DFT results

PdV (P4/mmm) / vdW-DF3-opt1 / mean atomic volume 13.7 Å3/atom
BaMgC2O6 (R-3) / PET-OMat-S (machine-learned potential) / mean atomic volume 12.8 Å3/atom; vs measured: BaMgC2O6 (R32): volume 12.19 Å³/atom (diffraction)